Crystal, Space group, Case, Method, Remark, Result, expt.
Au2Ni2W, C2/m, -, r²SCAN, -, density 16.20 g/cm^3; average nearest-neighbour interatomic distance 2.585 Å; lattice parameter along the a axis 8.519 Å; b 3.641 Å; lattice constant c 6.188 Å; angle between the a and c axes of the conventional cell 132.1 deg, -
β-acetonitrile (C2H3N), -, pressure: 3 GPa, r2SCAN+D4, -, hole conductivity effective mass (directional harmonic mean) 1.397 m₀, -
C6H8N10O10, P-1, pressure: 6 GPa, rVV10, doubtful, hole conductivity effective mass (directional harmonic mean) 2.276 m₀, -
Pt6YZr, P4/mmm, -, MACE-MPA-0 (machine-learned potential), -, volume per atom 17.2 A^3/atom, -
ordered P4Se0.5S2.5, C2/m, -, rev-vdW-DF2, -, average DOS within approximately ±0.4 eV of the Fermi level 0.152 states/eV per atom, -
S12WY6, R-3, ε_biax = -1.6% in the (0001) plane, TASK, -, CBM effective mass 0.97 m₀, -
C12H12Br4CuN2, P-1, pressure: 8 GPa, rVV10, -, volume per atom 9.7 A^3/atom, "C12H12Br4CuN2 (P-1) at ambient pressure: volume 12.62 Å³/atom (120 K, diffraction)"
CoGdGe3, Pmn21, -, r²SCAN, -, magnetic moment 1.40 μ_B/atom, -
Ru3PtNi2, P3m1, -, r²SCAN, -, magnetic moment 0.27 μ_B/atom, -
ordered In0.75Ga0.25TaO4, C2, -, LDA+U, -, theoretical direct band gap 3.637 eV, -
PtRuSc2, Fm-3m, -, LDA, doubtful: it includes the strain energy of another functional's geometry, formation enthalpy -0.95 eV per atom, -
GST124, -, "sheet, uniaxial strain ε_xx = -1%, x ∥ shortest lattice vector", PBEsol, doubtful, VBM depth below vacuum 4.98 eV, -